First-principles data

Compound & Space group & System & Functional & Remark & Result & expt. \\
\hline
Ba8P4OH2 & I4/mmm & - & DFT (PBEsol) & without LO-TO splitting & highest optical phonon frequency at Γ 955 1/cm & - \\
Sc2InGaSe6 & R3 & - & DFT (PBE) & - & theoretical E_gap 0.30 eV & - \\
ordered Hf0.25Ti0.75Si & P21/m & P21/m ordered phase, 40% dissimilar pairs & DFT-LDA & - & D(E) averaged from about 0.4 eV below to about 0.4 eV above EF 0.369 states/eV per atom; configurational energy (Pm ordering taken as zero) 4.384 meV atom⁻¹ & - \\
Zn6S5Se & P-4m2 & +3% [110] uniaxial strain & r2SCAN meta-GGA & doubtful: it includes the strain energy of another functional's geometry & E(ε) − E(0) 1.991 meV atom⁻¹ & - \\
Sr2CaO3 & P-3m1 & - & DFT (PBEsol) & - & average volume per atom 15.8 Å³ per atom & - \\
ordered Hg0.8Zn0.2Se & R3m & - & Stillinger-Weber (force field) & without LO-TO splitting & highest optical phonon frequency at Γ 309 1/cm & - \\
TiSnS4 & - & 2D sheet, biaxial strain ε∥ = +1.2% & DFT (PBEsol) & - & E(ε) − E(0) 2.108 meV atom⁻¹; average in-plane stress σ2D (+ tensile, − compressive) 0.998 N/m & - \\
Ga2CS & R3m & -1% [0001] uniaxial strain & DFT (PBE) & - & hole conductivity effective mass (directional harmonic mean) 0.286 m0; E(ε) − E(0) 0.560 meV atom⁻¹; uniaxial tensile stress (negative in compression) -1.080 GPa & - \\
Al3P2As & P3m1 & - & HSE06@PBE & - & theoretical minimum vertical band gap 3.229 eV & - \\
LaYN2 & C2/m & +2.25% shear deformation between [010] and [001] & PET-MAD-S 1.6+D3(BJ) (machine-learned potential) & - & E(ε) − E(0) 2.432 meV atom⁻¹; shear stress 2.097 GPa & - \\
LaGaO3 & Imma & under biaxial strain of -1.6% in the (010) plane & DFT (PBEsol) & - & longest Ga–X distance (X = first-shell neighbor) 2.007 angstrom; lattice strain perpendicular to the (010) planes 1.572 % & - \\
MgZnO2 & P3m1 & - & WC & - & energy relative to the Cm phase 0.84 meV atom⁻¹ & - \\
lonsdaleite (C) & P63/mmc & under biaxial strain of +1.6% in the (0001) plane, other dimensions fixed & r2SCAN meta-GGA & - & E(ε) − E(0) 11.32 meV atom⁻¹; ⟨σ∥⟩ (tension positive) 19.92 GPa & - \\
wurtzite AlN & P63mc & - & GW (G0W0 from PBEsol) & - & theoretical E_gap 5.76 eV & band gap = 6.2 eV (wurtzite, 300 K, direct) \\
LiCu4PAs2 & P4/mmm & at 4 GPa & DFT (PBE) & - & D(E) averaged from about 0.2 eV below to about 0.2 eV above EF 0.445 states/eV per atom & - \\
L12 FePt3 & Pm-3m & - & CHGNet 0.3.0 (machine-learned potential) & not the ground state & wavenumber of the lowest-lying optical phonon at the Brillouin zone centre (negative if imaginary) 75.11 1/cm & - \\
HgS & P3221 & - & PET-MAD-S 1.6 (machine-learned potential) & - & average volume per atom 25.0 Å³ per atom & volume = 23.55 Å³/atom (diffraction) \\
PbSi & I-4m2 & - & DFT (PBE) & - & lattice parameter a 5.598 angstrom; cell length c 3.147 angstrom; ρ_calc 7.924 g/cm^3; ⟨dNN⟩ 2.907 angstrom & - \\
MnSi2O5 & C2/c & FM ordering & r2SCAN meta-GGA & - & net magnetization 0.62 μB per atom & - \\
LaYAl2O6 & I-42m & +2.4% uniaxial strain along [110] & DFT (PBEsol) & - & lattice parameter a 5.311 angstrom; cell length c 7.498 angstrom; ρ_calc 5.936 g/cm^3; ⟨dNN⟩ 1.996 angstrom; shortest Y–neighbor distance in the first coordination shell 2.326 angstrom; longest Y–X distance (X = first-shell neighbor) 2.655 angstrom & - \\
V3TiS4Se4 & P-6m2 & - & PBE+D3(BJ) & - & net magnetization 0.21 μB per atom & - \\
ordered Ga0.5Al0.5N & P3m1 & P3m1 ordered phase, 17% dissimilar pairs & PET-OMat-S (machine-learned potential) & - & average volume per atom 11.2 Å³ per atom & - \\
cubic perovskite KMgF3 & - & - & DFT-LDA & - & Hill-averaged Poisson ratio 0.247; longitudinal wave velocity of the polycrystalline aggregate 7.034 km/s; vt (polycrystal) 4.077 km/s; ΘD (elastic) 588.6 K & Poisson's ratio = 0.233 (perovskite, single crystal, 293 K, Hill average of single-crystal constants, ultrasonic pulse), longitudinal speed of sound = 6.669 km/s (perovskite, single crystal, 293 K, Hill average of single-crystal constants, ultrasonic pulse), transverse speed of sound = 3.934 km/s (cubic perovskite, 293 K, Hill average of single-crystal elastic constants, ultrasonic pulse), Debye temperature = 557 K (perovskite, single crystal, 298 K, from elastic constants, from Hill average velocities, ultrasonic pulse) \\
β′-AuZn & - & - & r2SCAN meta-GGA & - & bulk modulus B 136 GPa & bulk modulus = 138.4 GPa (single crystal, from measured elastic constants) \\